Simulation summary

Pb2CdBr6 in P3m1, trigonal; LDA; formation energy per atom: -1.12 eV atom⁻¹
Zr2V3N5 in R-3m, rhombohedral; PET-OMat-S (machine-learned potential); formation energy per atom: -1.27 eV atom⁻¹
D024 HfPd3; PBEsol; formation energy per atom: -0.90 eV atom⁻¹; vs experiment: formation enthalpy -354 kJ/mol
D023 ZrAl3 in I4/mmm, tetragonal; r²SCAN (remark: doubtful: it includes the strain energy of another functional's geometry); formation energy per atom: -0.53 eV atom⁻¹; vs experiment: formation enthalpy -206 kJ/mol (at 298 K, by solution calorimetry)